Computed values

LDA gives the (11-20) LiFeSSe surface in P3m1, no. 156 (7.0 Å thick film) (remark: doubtful) a mean density of states in a window of roughly ±0.2 eV centred on E_F of 0.774 states/eV per atom.
PBE predicts that the (1 0 0) FeNiB2 surface in Pmn21, no. 31 (6.1 Å thick film) (remark: doubtful) has a surface energy σ of 2.98 J/m^2.
PET-OMat-S (machine-learned potential) gives CdSnI3Br in Cm, no. 8 (remark: doubtful: it includes the strain energy of another functional's geometry) an energy of mixing ΔE_mix (reference states: CdSnBr4 and CdSnI4, both in space group C2/m) of 3.009 meV per atom.
PBE gives the (11-20) surface of VNbN2 in P3m1 (6.2 Å film) an average nearest-neighbor distance of 1.896 Å, a distance between the top and bottom atomic planes of the slab of 4.897 Å and a closest atom–atom distance of 1.793 Å.
MACE-MPA-0 (machine-learned potential) predicts that the (1 1 0) Ti2CN surface in P4/mmm, no. 123 (8.6 Å thick film) has a surface energy σ of 1.96 J/m^2.
PBEsol gives a slab model of the (100) surface of CoGe (approximately 11 Å thick) a calculated E_gap of 0.00 eV.
PBE gives a slab model of the (10-10) surface of Ru (approximately 7 Å thick) a mean density of states in a window of roughly ±0.2 eV centred on E_F of 1.478 states/eV per atom.
PBEsol predicts that the (11-20) ordered NiP0.5As0.5 surface in P-6m2, no. 187 (3.5 Å thick film) has a mean density of states in a window of roughly ±0.2 eV centred on E_F of 0.511 states/eV per atom.
PET-MAD-S 1.6 (machine-learned potential) predicts that Hf2ZrWC4 in C2/m, no. 12 (remark: without LO-TO splitting) has an ω_max(Γ) of 670 1/cm.
r2SCAN gives the (11-20) ordered Mg0.5Zn0.5O surface in R3m, no. 160 (6.5 Å thick film) an IP of 5.86 eV.
BLYP gives the (11-20) surface of ZrMoN2 in P-6m2 (9.0 Å film) an E_vac − E_F of 3.50 eV.
r2SCAN predicts that the (100) surface of Mn2AlSb in P21 (14.8 Å film) has a magnetic moment of 1.49 Bohr magnetons per atom.
PBE+D3 gives Bi3SbSe3Te3 in Cm, no. 8 a formation energy from the elements of -0.27 eV per atom.
LDA predicts that Cr2S3 in R-3, no. 148 has a calculated HOMO-LUMO gap of 0.036 eV.
PBE predicts that the (1 1 0) Hf2RuNi surface in P4/mmm, no. 123 (6.8 Å thick film) has an average nearest-neighbor distance of 2.700 Å, a distance between the top and bottom atomic planes of the slab of 4.586 Å and a closest atom–atom distance of 2.604 Å.
As measured, GaAlO3 (alloy, R-3c) has a band gap of 6.45 eV (film, XPS energy-loss onset). HSE06@PBE predicts that the (11-20) GaAlO3 surface in R-3, no. 148 (7.3 Å thick film) has a calculated E_gap of 4.07 eV.
MACE-MPA-0 (machine-learned potential) predicts that MgCd2ZnTe2Se2 in P1 has a formation energy from the elements of -0.69 eV per atom.
LDA predicts that the (11-20) InGa2Al2Sb5 surface in R3m, no. 160 (8.9 Å thick film) (remark: doubtful: it includes the strain energy of another functional's geometry) has a surface energy σ of 0.60 J/m^2.
When bulk Ga2S3 (monoclinic, Cc) is measured, the band gap is 3.05 eV (single crystal, 300 K, thermoreflectance). PBE0@PBE gives the (0 1 0) monoclinic Ga2S3 surface (6.3 Å thick film) a calculated smallest direct gap of 3.775 eV.
PBEsol predicts that Cu_Pd in Ba2Pd4BiAs3 in I4mm, no. 107 (12.5% Cu doping) has a mean density of states in a window of roughly ±0.4 eV centred on E_F of 0.427 states/eV per atom.
PBE gives the (11-20) Rb2PtC2 surface in P-3m1, no. 164 (5.5 Å thick film) a calculated smallest direct gap of 1.105 eV.
HSE06@PBE predicts that the (10-10) surface of Pb3SeTe2 in P-3m1 (15.8 Å film) has a calculated smallest direct gap of 1.097 eV.
LDA predicts that the (11-20) surface of CuPt-ordered Ga2AsSb in R3m (6.3 Å film) (remark: doubtful: it includes the strain energy of another functional's geometry) has a surface energy σ of 0.70 J/m^2.
r2SCAN+rVV10 predicts that the (0 0 1) Cr2TiS4 surface in C2/m, no. 12 (5.3 Å thick film) has a magnetic moment of 0.85 Bohr magnetons per atom.